Relaxed structures from a DFT study of Au on Mo's site in MoO3 (Pnma)

They can include metastable forms and reference structures, such as a clean host or a free molecule. Learned potentials proposed many of the starting structures, and made any amorphous part.

A periodic cell (AuMo31O96, charge -3), relaxed in r2SCAN+rVV10 with forces of up to 0.34 eV/Å left:
128
Lattice="0 7.3568 -7.8071 0 -7.3568 -7.8071 -13.7642 0 0" pbc="T T T"
Mo -5.472 0.904 -13.968
O -7.772 0.838 -13.767
O -3.816 1.003 -13.813
O -5.933 -0.946 -13.696
O -1.194 -0.915 -13.733
O -9.943 -0.989 -13.525
Mo -8.273 -1.012 -13.388
O -12.593 0.978 -13.397
Mo -1.435 -0.897 -12.008
Mo -1.445 2.786 -11.993
O -3.103 -0.903 -11.874
O -5.613 -2.746 -11.792
O -5.672 0.896 -11.808
O -8.359 2.635 -11.805
O -3.11 2.77 -11.816
O -0.928 -2.732 -11.67
O -8.054 -0.916 -11.667
O -0.958 0.943 -11.715
O -10.65 -2.715 -11.604
O -12.891 -0.934 -11.64
O -12.935 2.807 -11.625
Mo -12.293 0.93 -11.488
O -10.624 0.9 -11.527
Mo -12.31 -2.746 -11.398
Mo -5.418 -2.747 -10.059
Mo -5.447 0.923 -10.074
Mo -5.538 4.623 -10.066
O -3.765 -2.725 -9.86
O -3.791 0.944 -9.885
O -3.876 4.534 -9.916
O -5.935 -4.565 -9.765
O -1.181 -4.584 -9.846
O -7.734 -2.716 -9.796
O -1.274 -0.847 -9.847
O -7.784 0.917 -9.767
O -5.989 2.712 -9.766
O -1.228 2.82 -9.818
O -7.734 4.5 -9.76
O -9.96 -4.449 -9.693
O -12.497 -2.743 -9.672
O -5.954 -0.914 -9.738
O -12.6 0.957 -9.716
O -12.459 4.662 -9.676
O -9.962 -0.944 -9.639
O -9.962 2.848 -9.627
Mo -8.309 -4.544 -9.515
Mo -8.312 -0.891 -9.426
Mo -8.308 2.816 -9.413
Mo -1.346 -4.586 -8.109
Mo -1.446 -0.868 -8.115
Mo -1.363 2.836 -8.089
Mo -1.45 6.501 -8.088
O -3.112 6.368 -7.959
O -5.696 -6.416 -7.882
O -3.012 -4.461 -7.908
O -5.706 -2.773 -7.861
O -3.109 -0.876 -7.909
O -5.671 0.876 -7.865
O -3.026 2.86 -7.87
O -5.64 4.541 -7.868
O -1.094 -6.421 -7.763
O -8.072 -4.525 -7.764
O -12.971 -4.448 -7.757
O -0.954 -2.662 -7.825
O -12.898 -0.869 -7.83
O -10.656 0.945 -7.755
O -0.932 0.985 -7.787
O -12.866 2.806 -7.817
O -0.797 4.692 -7.803
O -8.129 -0.929 -7.699
O -8.107 2.714 -7.662
O -8.106 6.204 -7.747
O -12.458 6.544 -7.719
O -10.696 -2.826 -7.564
Mo -12.321 0.952 -7.575
Mo -12.382 -2.779 -7.461
O -10.585 4.438 -7.503
Mo -12.235 4.682 -7.473
Au -11.341 -6.615 -7.034
Mo -5.406 4.546 -6.151
O -10.078 -5.197 -6.114
Mo -5.526 -2.794 -6.129
Mo -5.452 0.866 -6.14
O -3.796 0.839 -5.975
O -3.752 4.584 -5.982
O -1.235 -4.524 -5.897
O -3.878 -2.816 -5.937
O -1.254 -0.878 -5.908
O -1.183 2.831 -5.906
O -6.15 -4.626 -5.838
O -7.999 -2.814 -5.806
O -6.053 -0.972 -5.816
O -7.793 0.866 -5.79
O -12.505 0.952 -5.83
O -5.918 2.71 -5.843
O -7.737 4.532 -5.817
O -12.566 4.629 -5.758
Mo -8.426 -4.725 -5.712
O -12.672 -2.671 -5.726
O -10.045 -0.854 -5.713
O -10.001 2.677 -5.64
Mo -8.344 2.692 -5.565
Mo -8.411 -0.963 -5.444
Mo -1.43 -0.889 -4.183
Mo -1.424 2.783 -4.186
O -10.713 -2.907 -3.965
O -5.784 -2.784 -3.989
O -3.092 -0.903 -3.974
O -5.652 0.896 -3.984
O -3.092 2.765 -4.04
O -0.937 -2.719 -3.858
O -12.876 -0.897 -3.892
O -0.917 0.953 -3.914
O -12.836 2.789 -3.928
O -8.051 2.789 -3.844
O -8.285 -0.899 -3.711
O -10.594 0.842 -3.661
Mo -12.347 -2.757 -3.623
Mo -12.283 0.93 -3.597
Mo -5.459 0.915 -2.253
O -1.182 -0.857 -2.002
O -7.753 1.029 -2.021
O -3.803 0.978 -2.047
O -10.101 -1.648 -1.884
O -5.883 -0.906 -1.939
O -12.578 0.987 -1.943
Mo -8.85 -0.627 -1.455
O -9.92 0.586 -0.659

A periodic cell (AuMo31O96, charge -3, atomic moments summing to 1.8 μB), relaxed in r2SCAN+rVV10 with forces of up to 0.18 eV/Å left:
128
Lattice="0 7.3568 -7.8071 0 -7.3568 -7.8071 -13.7642 0 0" pbc="T T T"
Mo -5.438 0.927 -13.967
O -3.777 0.928 -13.824
O -1.219 -0.951 -13.726
O -5.961 -0.915 -13.688
O -7.755 0.91 -13.741
O -9.978 -0.83 -13.582
O -12.717 0.925 -13.508
Mo -8.304 -0.932 -13.414
Mo -1.469 -0.931 -12.009
Mo -1.475 2.75 -12.01
O -3.134 -0.937 -11.871
O -3.14 2.763 -11.866
O -5.629 -2.72 -11.79
O -5.65 0.919 -11.808
O -12.908 2.713 -11.751
O -0.927 -2.761 -11.685
O -12.87 -0.905 -11.745
O -8.102 -0.88 -11.69
O -0.985 0.907 -11.705
O -8.177 2.694 -11.69
O -10.65 -2.707 -11.64
O -10.665 0.923 -11.539
Mo -12.307 -2.769 -11.446
Mo -12.328 0.907 -11.399
Mo -5.419 -2.724 -10.059
Mo -5.439 0.945 -10.073
Mo -5.51 4.644 -10.054
O -1.18 -4.603 -9.853
O -3.762 -2.722 -9.874
O -3.781 0.942 -9.885
O -3.849 4.529 -9.879
O -7.718 -2.684 -9.783
O -1.257 -0.899 -9.849
O -5.964 2.736 -9.755
O -1.267 2.732 -9.841
O -5.937 -4.534 -9.743
O -9.939 -4.409 -9.68
O -12.518 -2.7 -9.72
O -5.95 -0.89 -9.742
O -12.598 0.919 -9.677
O -7.763 0.933 -9.749
O -12.489 4.502 -9.733
O -7.712 4.539 -9.741
O -9.954 -0.913 -9.632
O -9.945 2.859 -9.62
Mo -8.288 -4.51 -9.469
Mo -8.3 -0.863 -9.413
Mo -8.286 2.852 -9.418
Mo -1.357 -4.622 -8.117
Mo -1.45 -0.92 -8.116
Mo -1.441 2.753 -8.107
Mo -1.368 6.451 -8.114
O -3.033 6.341 -7.956
O -5.677 -6.397 -7.88
O -3.02 -4.49 -7.916
O -5.664 -2.717 -7.854
O -3.112 -0.918 -7.921
O -5.657 0.906 -7.859
O -3.099 2.755 -7.888
O -5.654 4.583 -7.866
O -1.083 -6.444 -7.801
O -12.917 -4.491 -7.806
O -0.93 -2.71 -7.815
O -12.897 -0.896 -7.814
O -0.94 0.917 -7.774
O -12.91 2.721 -7.805
O -0.904 4.557 -7.811
O -12.842 6.327 -7.801
O -8.126 6.279 -7.763
O -8.073 -4.485 -7.723
O -8.118 -0.903 -7.689
O -10.677 0.925 -7.716
O -8.091 2.733 -7.661
O -10.685 -2.795 -7.621
Mo -12.363 -2.806 -7.496
Mo -12.335 0.902 -7.5
O -10.677 4.527 -7.54
Mo -12.348 4.59 -7.473
Au -11.465 -6.597 -7.173
Mo -5.462 -2.744 -6.126
Mo -5.447 0.911 -6.134
Mo -5.425 4.588 -6.149
O -3.79 0.871 -5.96
O -3.768 4.596 -5.987
O -10.006 -4.855 -5.863
O -1.232 -4.583 -5.915
O -3.809 -2.726 -5.945
O -1.25 -0.923 -5.906
O -1.214 2.755 -5.906
O -5.996 -4.586 -5.845
O -12.643 -2.722 -5.756
O -7.87 -2.747 -5.764
O -6.019 -0.92 -5.798
O -12.504 0.911 -5.765
O -7.782 0.904 -5.778
O -5.939 2.755 -5.84
O -7.787 4.59 -5.831
O -10.001 -0.869 -5.698
O -10.007 2.7 -5.653
O -12.628 4.55 -5.732
Mo -8.349 -4.636 -5.603
Mo -8.346 2.746 -5.564
Mo -8.362 -0.915 -5.417
Mo -1.428 -0.924 -4.178
Mo -1.432 2.75 -4.183
O -10.692 -2.913 -3.959
O -5.718 -2.748 -3.98
O -3.087 -0.916 -3.969
O -5.648 0.948 -3.972
O -3.095 2.752 -4.028
O -0.93 -2.775 -3.88
O -12.845 -0.944 -3.888
O -0.907 0.914 -3.901
O -12.814 2.752 -3.884
O -8.063 2.827 -3.845
Mo -12.331 -2.796 -3.663
O -8.264 -0.851 -3.679
O -10.586 0.828 -3.626
Mo -12.274 0.893 -3.562
Mo -5.447 0.94 -2.242
O -1.149 -0.929 -2.035
O -3.789 1.006 -2.047
O -7.747 1.066 -1.995
O -10.12 -1.632 -1.905
O -5.837 -0.879 -1.942
O -12.583 0.909 -1.909
Mo -8.889 -0.581 -1.473
O -9.98 0.621 -0.713

A periodic cell (AuMo31O96, charge -1), relaxed in r2SCAN+rVV10 with forces of up to 0.51 eV/Å left:
128
Lattice="0 7.3568 -7.8071 0 -7.3568 -7.8071 -13.7642 0 0" pbc="T T T"
Mo -5.407 0.913 -13.966
O -3.751 0.88 -13.808
O -1.305 -0.981 -13.733
O -5.946 -0.926 -13.655
O -7.745 0.924 -13.652
O -9.94 -0.863 -13.599
Mo -8.29 -0.915 -13.367
O -12.312 0.79 -13.435
Mo -1.44 -0.954 -12.002
Mo -1.412 2.718 -12.036
O -3.076 2.742 -11.924
O -5.663 -2.768 -11.789
O -3.098 -0.954 -11.786
O -5.641 0.925 -11.792
O -0.941 0.887 -11.752
O -0.918 -2.811 -11.698
O -12.881 -1 -11.741
O -12.83 2.757 -11.68
O -10.636 -2.752 -11.618
O -8.099 -0.933 -11.639
Mo -12.201 0.877 -11.555
O -8.063 2.771 -11.621
O -10.531 0.901 -11.467
Mo -12.296 -2.761 -11.404
Mo -5.419 -2.762 -10.064
Mo -5.417 0.92 -10.065
Mo -5.411 4.586 -10.065
O -3.765 -2.777 -9.916
O -3.763 0.931 -9.906
O -1.297 2.72 -9.862
O -3.755 4.539 -9.937
O -1.33 -4.608 -9.797
O -1.229 -0.952 -9.833
O -5.947 -0.919 -9.767
O -12.571 0.834 -9.786
O -7.784 0.921 -9.767
O -5.957 2.755 -9.752
O -9.945 -4.636 -9.666
O -5.949 -4.6 -9.75
O -7.775 -2.763 -9.749
O -12.452 -2.613 -9.687
O -12.539 4.617 -9.683
O -7.788 4.605 -9.745
O -9.956 -0.93 -9.637
O -9.969 2.789 -9.606
Mo -8.295 -4.6 -9.463
Mo -8.309 -0.916 -9.452
Mo -8.316 2.76 -9.454
Mo -1.557 -4.623 -8.071
O -12.894 -4.362 -8.138
Mo -1.475 -0.951 -8.113
Mo -1.503 2.714 -8.133
Mo -1.523 6.392 -8.094
O -3.14 -0.942 -7.963
O -3.189 6.292 -7.968
O -5.645 -6.444 -7.883
O -3.213 -4.511 -7.889
O -5.637 -2.747 -7.884
O -5.647 0.909 -7.886
O -12.905 2.725 -7.919
O -3.161 2.71 -7.928
O -5.625 4.592 -7.886
O -1.213 -6.466 -7.816
O -0.958 -2.767 -7.787
O -12.915 -0.899 -7.782
O -0.959 0.892 -7.814
O -1 4.511 -7.788
O -8.109 -4.616 -7.728
O -10.609 -2.498 -7.666
O -8.09 -0.909 -7.723
O -10.659 0.919 -7.736
O -8.075 2.749 -7.728
O -10.7 4.617 -7.651
O -13.061 6.236 -7.673
O -8.025 6.457 -7.734
Au -12.204 -6.731 -7.555
O -11.614 -4.903 -7.6
Mo -12.323 0.932 -7.582
Mo -12.269 -2.647 -7.495
Mo -12.361 4.516 -7.467
Mo -5.417 -2.752 -6.155
Mo -5.418 0.912 -6.16
Mo -5.413 4.588 -6.157
O -1.142 -4.624 -5.959
O -3.766 -2.718 -5.968
O -3.764 0.887 -5.994
O -3.762 4.576 -5.966
O -5.927 -4.597 -5.863
O -7.786 -2.759 -5.86
O -1.254 -0.917 -5.918
O -1.213 2.687 -5.912
O -5.946 2.753 -5.858
O -7.781 4.598 -5.874
O -12.531 -2.765 -5.776
O -5.964 -0.919 -5.843
O -7.774 0.918 -5.846
O -12.536 0.961 -5.847
O -9.947 -4.633 -5.688
O -9.968 -0.887 -5.69
O -9.966 2.745 -5.727
O -12.555 4.378 -5.737
Mo -8.312 2.759 -5.561
Mo -8.294 -4.598 -5.54
Mo -8.315 -0.915 -5.544
Mo -1.434 -0.945 -4.191
Mo -1.439 2.72 -4.19
O -5.668 -2.766 -3.98
O -3.093 -0.924 -3.995
O -5.625 0.922 -3.977
O -3.102 2.706 -4.048
O -0.904 -2.784 -3.917
O -12.861 -0.931 -3.927
O -10.644 -2.756 -3.752
O -8.085 -0.925 -3.813
O -10.667 0.901 -3.833
O -0.882 0.884 -3.842
O -8.074 2.766 -3.836
O -12.855 2.693 -3.727
Mo -12.309 -2.792 -3.597
Mo -12.307 0.872 -3.539
Mo -5.406 0.916 -2.25
O -3.752 0.924 -2.063
O -1.235 -0.982 -2.003
O -5.925 -0.926 -1.955
O -7.749 0.919 -1.964
O -12.35 0.698 -1.788
O -9.961 -0.842 -1.742
Mo -8.298 -0.911 -1.645

A periodic cell (AuMo31O96, charge +1, atomic moments summing to 1.8 μB), relaxed in r2SCAN+rVV10 with forces of up to 0.18 eV/Å left:
128
Lattice="0 7.3568 -7.8071 0 -7.3568 -7.8071 -13.7642 0 0" pbc="T T T"
O -10.759 0.921 -14.252
Mo -5.43 0.923 -13.96
O -1.219 -0.918 -13.796
O -11.976 0.92 -13.834
O -3.77 0.919 -13.844
O -5.968 -0.917 -13.647
O -7.853 0.923 -13.606
O -9.927 -1.089 -13.47
Mo -8.266 -0.947 -13.305
Mo -1.436 -0.923 -12.062
Mo -1.436 2.757 -12.06
O -3.089 -0.877 -11.886
O -3.088 2.717 -11.883
O -5.678 -2.757 -11.779
O -12.806 -0.87 -11.807
O -5.668 0.925 -11.786
O -0.818 0.916 -11.801
O -12.806 2.703 -11.803
O -0.917 -2.741 -11.746
O -8.062 -0.945 -11.586
O -10.672 0.916 -11.55
O -8.061 2.788 -11.585
Mo -12.299 -2.754 -11.454
O -10.64 -2.799 -11.537
Mo -12.329 0.916 -11.322
Mo -5.432 -2.754 -10.058
Mo -5.444 0.923 -10.058
Mo -5.431 4.599 -10.057
O -1.271 -4.562 -9.863
O -3.772 -2.727 -9.932
O -1.214 -0.871 -9.872
O -3.787 0.92 -9.904
O -1.213 2.706 -9.873
O -3.771 4.569 -9.932
O -5.959 -4.591 -9.742
O -7.838 -2.772 -9.714
O -12.57 -2.676 -9.741
O -5.979 -0.919 -9.747
O -7.795 0.923 -9.74
O -5.978 2.765 -9.741
O -12.569 4.514 -9.744
O -7.837 4.618 -9.71
O -9.984 -0.891 -9.598
O -12.541 0.911 -9.616
O -9.983 2.731 -9.596
O -10.001 -4.743 -9.516
Mo -8.334 -4.612 -9.411
Mo -8.325 -0.916 -9.42
Mo -8.325 2.762 -9.419
Mo -1.527 -4.544 -8.14
Mo -1.468 -0.902 -8.145
Mo -1.469 2.737 -8.146
Mo -1.528 6.382 -8.14
Au -12.562 -6.44 -7.95
O -3.181 -4.497 -7.977
O -3.124 -0.907 -7.988
O -3.124 2.746 -7.99
O -3.181 6.339 -7.979
O -5.694 -6.437 -7.87
O -1.144 -6.438 -7.857
O -12.911 -4.502 -7.924
O -5.646 -2.746 -7.876
O -5.663 0.919 -7.875
O -5.645 4.596 -7.876
O -12.913 6.336 -7.916
O -0.943 -2.727 -7.832
O -12.842 -0.902 -7.802
O -0.919 0.918 -7.795
O -12.844 2.736 -7.81
O -0.945 4.562 -7.835
O -8.079 -4.622 -7.693
O -10.648 -2.78 -7.722
O -8.101 -0.908 -7.697
O -8.1 2.75 -7.696
O -10.651 4.612 -7.723
O -8.08 6.468 -7.694
O -10.656 0.92 -7.634
Mo -12.303 -2.754 -7.539
Mo -12.311 0.917 -7.514
Mo -12.305 4.586 -7.538
Mo -5.424 -2.743 -6.151
Mo -5.413 0.922 -6.154
Mo -5.423 4.589 -6.151
O -1.218 -4.599 -5.987
O -3.768 -2.749 -5.976
O -1.245 -0.93 -5.954
O -3.755 0.92 -6.009
O -1.243 2.766 -5.952
O -3.767 4.591 -5.977
O -5.968 -4.595 -5.845
O -12.513 -2.77 -5.806
O -7.745 -2.738 -5.839
O -5.953 -0.909 -5.833
O -12.574 0.922 -5.766
O -7.797 0.923 -5.819
O -5.953 2.754 -5.838
O -12.512 4.597 -5.804
O -7.744 4.583 -5.84
O -9.927 -4.428 -5.662
O -9.977 -0.929 -5.708
O -9.978 2.775 -5.711
Mo -8.266 -4.564 -5.498
Mo -8.319 -0.91 -5.519
Mo -8.32 2.757 -5.521
Mo -1.478 -0.924 -4.231
Mo -1.477 2.759 -4.23
O -3.132 -0.924 -4.065
O -3.131 2.764 -4.066
O -5.679 -2.76 -3.972
O -12.838 -0.937 -3.955
O -5.64 0.924 -3.972
O -0.917 -2.78 -3.939
O -0.961 0.917 -3.946
O -12.838 2.772 -3.946
O -8.126 -0.922 -3.791
Mo -12.323 0.917 -3.773
O -10.664 0.919 -3.775
O -8.127 2.763 -3.792
O -10.641 -2.722 -3.736
Mo -12.3 -2.768 -3.65
Mo -5.43 0.923 -2.246
O -1.269 -0.954 -2.055
O -3.773 0.921 -2.061
O -12.767 0.914 -2.05
O -5.959 -0.92 -1.94
O -7.764 0.922 -1.942
O -10.001 -0.785 -1.716
Mo -8.333 -0.9 -1.605

A periodic cell (AuMo31O96, charge -2, atomic moments summing to 0.9 μB), relaxed in r2SCAN+rVV10 with forces of up to 0.68 eV/Å left:
128
Lattice="0 7.3568 -7.8071 0 -7.3568 -7.8071 -13.7642 0 0" pbc="T T T"
Mo -5.472 0.916 -13.991
O -1.225 -0.911 -13.765
O -9.719 0.943 -13.848
O -3.806 0.901 -13.794
O -11.17 0.951 -13.797
O -5.923 -0.944 -13.671
O -7.582 0.908 -13.631
O -10.066 -1.44 -13.473
Mo -8.495 -0.874 -13.392
Mo -1.446 -0.904 -12.042
Mo -1.448 2.747 -12.044
O -3.103 -0.876 -11.875
O -3.106 2.714 -11.885
O -5.707 -2.779 -11.782
O -0.93 -2.732 -11.752
O -12.761 -0.855 -11.837
O -5.632 0.917 -11.78
O -0.848 0.922 -11.776
O -12.76 2.701 -11.828
O -8.198 -0.887 -11.667
O -8.206 2.708 -11.675
Mo -12.312 -2.758 -11.457
O -10.653 -2.878 -11.443
Mo -12.241 0.922 -11.36
O -10.575 0.915 -11.342
Mo -5.456 -2.759 -10.064
Mo -5.467 0.919 -10.063
Mo -5.457 4.594 -10.066
O -1.221 -4.558 -9.865
O -3.797 -2.737 -9.935
O -1.235 -0.882 -9.875
O -3.811 0.923 -9.862
O -1.241 2.725 -9.877
O -3.798 4.568 -9.941
O -7.864 -2.782 -9.76
O -12.664 -2.655 -9.759
O -6.014 -0.926 -9.783
O -7.833 0.916 -9.773
O -6.018 2.762 -9.781
O -12.672 4.507 -9.757
O -7.87 4.614 -9.768
O -5.987 -4.598 -9.749
O -12.608 0.918 -9.677
O -10.02 -4.765 -9.571
O -10.024 -0.921 -9.6
O -10.027 2.756 -9.603
Mo -8.366 -0.923 -9.473
Mo -8.369 2.758 -9.476
Mo -8.361 -4.617 -9.447
Mo -1.427 -4.601 -8.133
Mo -1.474 -0.912 -8.144
Mo -1.474 2.755 -8.145
Mo -1.425 6.444 -8.133
O -3.135 -0.926 -7.976
O -3.134 2.77 -7.971
O -3.086 6.323 -7.953
Au -11.821 -6.427 -7.865
O -5.657 -6.445 -7.919
O -1.118 -6.435 -7.858
O -3.087 -4.484 -7.944
O -5.675 -2.74 -7.906
O -5.714 0.916 -7.891
O -5.672 4.577 -7.908
O -12.946 -4.469 -7.821
O -10.734 -2.766 -7.818
O -0.947 -2.705 -7.805
O -12.923 -0.876 -7.821
O -8.11 -0.922 -7.754
O -0.969 0.922 -7.802
O -12.923 2.719 -7.827
O -8.112 2.758 -7.758
O -0.945 4.547 -7.806
O -10.733 4.608 -7.823
O -12.944 6.313 -7.814
O -8.151 -4.609 -7.708
O -10.705 0.921 -7.668
O -8.141 6.442 -7.719
Mo -12.384 -2.763 -7.518
Mo -12.367 0.923 -7.503
Mo -12.383 4.608 -7.519
Mo -5.476 -2.771 -6.17
Mo -5.491 0.916 -6.165
Mo -5.476 4.604 -6.172
O -1.218 -4.603 -5.957
O -3.821 -2.702 -5.963
O -3.831 0.915 -5.995
O -3.82 4.55 -5.964
O -5.903 -4.586 -5.871
O -1.269 -0.899 -5.934
O -6.016 2.747 -5.853
O -1.263 2.744 -5.934
O -7.763 -2.776 -5.847
O -12.514 -2.689 -5.758
O -9.975 -1 -5.761
O -6.017 -0.911 -5.849
O -12.6 0.927 -5.771
O -7.83 0.917 -5.847
O -9.976 2.824 -5.762
O -12.511 4.526 -5.758
O -7.762 4.609 -5.849
Mo -8.533 -4.662 -5.587
O -10.087 -4.051 -5.648
Mo -8.322 -0.968 -5.548
Mo -8.324 2.79 -5.547
Mo -1.46 -0.92 -4.208
Mo -1.46 2.766 -4.208
O -5.71 -2.75 -3.977
O -3.117 -0.914 -4.018
O -5.683 0.92 -3.97
O -3.117 2.758 -4.025
O -0.934 -2.78 -3.946
O -12.888 -0.918 -3.907
O -10.662 0.919 -3.882
O -0.94 0.923 -3.901
O -12.883 2.762 -3.898
O -8.151 -0.914 -3.804
O -8.154 2.752 -3.805
Mo -12.319 0.922 -3.681
Mo -12.315 -2.752 -3.647
O -10.657 -2.622 -3.625
Mo -5.441 0.919 -2.246
O -1.214 -0.954 -2.057
O -3.781 0.921 -2.092
O -5.985 -0.924 -1.95
O -12.493 0.915 -1.949
O -7.778 0.92 -1.935
O -10.022 -0.747 -1.758
Mo -8.363 -0.904 -1.647

A periodic cell (AuMo31O96, atomic moments summing to 0.9 μB), relaxed in r2SCAN+rVV10 with forces of up to 0.49 eV/Å left:
128
Lattice="0 7.3568 -7.8071 0 -7.3568 -7.8071 -13.7642 0 0" pbc="T T T"
O -10.557 0.909 -14.122
Mo -5.423 0.921 -13.959
O -11.845 0.912 -13.881
O -3.763 0.919 -13.853
O -1.236 -0.922 -13.799
O -5.956 -0.916 -13.648
O -7.87 0.922 -13.59
O -9.899 -1.203 -13.441
Mo -8.259 -0.959 -13.298
Mo -1.444 -0.917 -12.066
Mo -1.444 2.755 -12.064
O -3.099 -0.867 -11.886
O -3.099 2.709 -11.885
O -5.686 -2.759 -11.778
O -0.935 -2.737 -11.752
O -12.809 -0.872 -11.821
O -5.663 0.924 -11.786
O -0.834 0.918 -11.814
O -12.808 2.709 -11.819
O -8.042 -0.95 -11.575
O -8.043 2.793 -11.575
Mo -12.313 -2.757 -11.463
O -10.65 -2.825 -11.515
O -10.656 0.915 -11.509
Mo -12.319 0.919 -11.36
Mo -5.43 -2.753 -10.057
Mo -5.443 0.923 -10.056
Mo -5.43 4.597 -10.058
O -1.273 -4.56 -9.865
O -3.772 -2.714 -9.949
O -1.222 -0.872 -9.884
O -3.787 0.921 -9.9
O -1.223 2.709 -9.886
O -3.772 4.556 -9.95
O -12.602 -2.675 -9.753
O -12.601 4.517 -9.757
O -5.952 -4.591 -9.74
O -7.834 -2.774 -9.709
O -5.975 -0.918 -9.744
O -12.57 0.914 -9.654
O -7.797 0.923 -9.74
O -5.975 2.762 -9.739
O -7.832 4.619 -9.707
O -9.984 -0.898 -9.596
O -9.983 2.739 -9.596
O -9.991 -4.749 -9.516
Mo -8.329 -4.613 -9.405
Mo -8.327 -0.917 -9.422
Mo -8.327 2.763 -9.421
Mo -1.461 -0.912 -8.154
Mo -1.461 2.747 -8.155
Mo -1.545 -4.574 -8.14
Mo -1.545 6.411 -8.141
Au -12.455 -6.44 -7.951
O -3.197 -4.424 -7.986
O -3.119 -0.92 -7.983
O -3.12 2.76 -7.985
O -3.198 6.264 -7.989
O -5.691 -6.438 -7.869
O -1.305 -6.438 -7.868
O -12.922 -4.495 -7.897
O -5.633 -2.744 -7.876
O -5.656 0.919 -7.875
O -5.631 4.591 -7.876
O -12.925 6.33 -7.897
O -0.942 -2.723 -7.833
O -12.866 -0.896 -7.818
O -0.929 0.919 -7.805
O -12.869 2.733 -7.826
O -10.677 4.621 -7.755
O -0.943 4.558 -7.836
O -8.076 -4.618 -7.685
O -10.675 -2.784 -7.748
O -8.095 -0.907 -7.699
O -10.674 0.924 -7.653
O -8.096 2.75 -7.698
O -8.078 6.462 -7.686
Mo -12.332 -2.766 -7.541
Mo -12.334 0.919 -7.531
Mo -12.334 4.601 -7.543
Mo -5.402 0.921 -6.154
Mo -5.422 -2.742 -6.149
Mo -5.42 4.586 -6.15
O -1.235 -4.595 -5.99
O -3.769 -2.747 -5.953
O -3.745 0.92 -6.01
O -3.767 4.589 -5.955
O -1.261 -0.923 -5.948
O -1.26 2.761 -5.946
O -5.957 -4.597 -5.846
O -12.518 -2.752 -5.799
O -7.712 -2.727 -5.838
O -5.942 -0.904 -5.832
O -12.59 0.925 -5.784
O -7.791 0.922 -5.822
O -5.941 2.748 -5.837
O -12.516 4.584 -5.8
O -7.708 4.571 -5.838
O -9.967 -0.944 -5.715
O -9.967 2.789 -5.715
O -9.902 -4.331 -5.638
Mo -8.259 -4.557 -5.492
Mo -8.312 -0.911 -5.519
Mo -8.312 2.755 -5.52
Mo -1.485 -0.923 -4.226
Mo -1.485 2.761 -4.224
O -3.142 -0.919 -4.054
O -3.142 2.759 -4.053
O -5.688 -2.76 -3.97
O -12.864 -0.936 -3.959
O -5.629 0.923 -3.969
O -12.865 2.776 -3.951
O -0.935 -2.781 -3.946
O -0.97 0.918 -3.943
O -8.121 -0.917 -3.789
Mo -12.339 0.919 -3.77
O -10.675 0.919 -3.791
O -8.122 2.759 -3.789
Mo -12.312 -2.761 -3.66
O -10.65 -2.697 -3.716
Mo -5.426 0.922 -2.242
O -1.272 -0.956 -2.058
O -12.744 0.917 -2.056
O -3.771 0.92 -2.046
O -5.952 -0.922 -1.937
O -7.752 0.922 -1.932
O -9.992 -0.778 -1.719
Mo -8.329 -0.899 -1.6
